| Formula | Space group | Case | Functional | Remark | Result | measured |
|---|---|---|---|---|---|---|
| HgCdSSe | R3m | (0001) plane strained biaxially by -1% | revPBE | - | strain-induced change in total energy 1.554 meV atom⁻¹; mean in-plane normal stress in the tension-positive convention -0.890 GPa | - |
| Al$_{2}$Ga$_{2}$Se$_{3}$S | P3m1 | pressurized to 3 GPa | PBE+D3(BJ) | - | lattice parameter a 3.645 Å; unit cell dimension c 30.58 Å; ρ 4.364 g/cm3; nearest-neighbor distance averaged over all atoms 2.397 Å; minimum distance from Ga to its nearest neighbors 2.409 Å; distance from Ga to its farthest first-shell neighbor 2.431 Å | - |
| PbSnSTe | R3m | in the HgPbSTe lattice | LDA | - | nearest-neighbor distance averaged over all atoms 2.747 Å; average Sn-site bond length (3 nearest neighbors) 2.623 Å | - |
| PtAg3Sn4 | P2/m | - | GGA-PBEsol | - | E$_{form}$ -0.16 eV per atom | - |
| Cr7MoN8 | Cm | - | LAK | doubtful: it includes the strain energy of another functional's geometry | E$_{form}$ -0.26 eV per atom | - |
| Co$_{4}$YCeSi$_{4}$ | C2/m | (001) plane strained biaxially by -1% | LDA | - | lattice parameter a 10.26 Å; unit-cell edge length b 3.799 Å; unit cell dimension c 7.719 Å; ρ 6.855 g/cm3; nearest-neighbor distance averaged over all atoms 2.375 Å; minimum distance from Si to its nearest neighbors 2.225 Å | - |
| HfZrGe2O8 | I-4m2 | -4.5% biaxial strain in the (001) plane, other dimensions held | GGA-PBEsol | - | nearest-neighbor distance averaged over all atoms 1.763 Å; minimum distance from Ge to its nearest neighbors 1.712 Å; distance from Ge to its farthest first-shell neighbor 1.713 Å | - |
| rock-salt lead(II) selenide | - | pressurized to 1 GPa | PET-OMAD-S (machine-learned potential) | - | V/N 27.9 Å³ per atom | PbSe (Fm-3m) at ambient pressure: volume 28.71 Å³/atom (diffraction) |
| SnF$_{4}$ (tin tetrafluoride) | I4/mmm | pressurized to 2 GPa | r²SCAN+D3(BJ) | doubtful | unit cell dimension c 7.493 Å | SnF4 (SnF4 type, I4/mmm) at ambient pressure: a = 4.048, c = 7.93 Å |
| ordered CdS$_{0.5}$Se$_{0.5}$ | R3m | (0001) plane strained biaxially by +0.5% | GGA-PBE | - | electron effective mass 0.08 m₀ | - |
| YCu2InO4 | P-3m1 | - | GGA-PBEsol | - | theoretical energy band gap 0.62 eV | - |
| Sc2AlN3 | P-3m1 | +2.4% uniaxial strain along [0001] | HSE | - | theoretical energy band gap 1.58 eV | - |
| Al$_{2}$Cu$_{5}$Pt | R-3m | pressurized to 6 GPa | EAM (force field) | - | V/N 12.3 Å³ per atom | - |
| ordered W$_{0.5}$Mo$_{0.5}$Co$_{3}$ | P-6m2 | - | r²SCAN | - | DOS within ~0.2 eV of E$_{F}$ 0.648 states/eV per atom; spin polarisation of the electronic states near the Fermi level 22.87 %; largest on-site spin moment 0.804 Bohr magnetons | - |
| lonsdaleite (carbon) | - | - | GGA-PBEsol | - | theoretical lowest direct bandgap 4.914 eV | C (Fd-3m): smallest direct gap 7.3 eV (ultraviolet reflectance with Kramers-Kronig analysis) |
| Ti$_{2}$CN | C2/m | C2/m configuration | GGA-PBE | doubtful: it includes the strain energy of another functional's geometry | E$_{form}$ -1.35 eV per atom | - |
| Zr3SiO8 | C2/m | - | GGA-PBE | - | theoretical lowest direct bandgap 2.557 eV | - |
| Ga$_{3}$As$_{2}$P | P3m1 | - | GGA-PBEsol | - | bulk modulus K 74 GPa | - |
| InBNSb | R3m | - | PET-OMat-S (machine-learned potential) | - | min. optical phonon freq. at Γ (imag. as negative) 80.25 cm⁻¹ | - |
| CdZn$_{3}$Mg$_{2}$O$_{6}$ | Cm | -1.5% [010] uniaxial strain | GGA-PBEsol | - | distance from Cd to its farthest first-shell neighbor 2.171 Å; mean transverse normal strain 0.539 % | - |
| CdZnSc4O8 | F-43m | - | SevenNet-l3i5 (machine-learned potential) | without LO-TO splitting | ω$_{max}$(Γ) 603 cm⁻¹ | - |
| Zn$_{2}$HgTe$_{3}$ | P6$_{3}$mc | - | MACE-MPA-0 (machine-learned potential) | - | bulk modulus K 42 GPa | - |
| TeO$_{2}$ (tellurium dioxide) | P4$_{3}$2$_{1}$2 | (001) plane strained biaxially by +0.8% | HSE06@PBE | - | theoretical lowest direct bandgap 3.942 eV | unstrained TeO2 (alpha-TeO2 (paratellurite), P41212): smallest direct gap 3.79 eV (powder, diffuse reflectance spectroscopy) |
| Cu$_{7}$NaO$_{4}$ | C2/m | - | GGA-PBE | doubtful | directionally averaged hole effective mass (harmonic mean) 1.145 m₀ | - |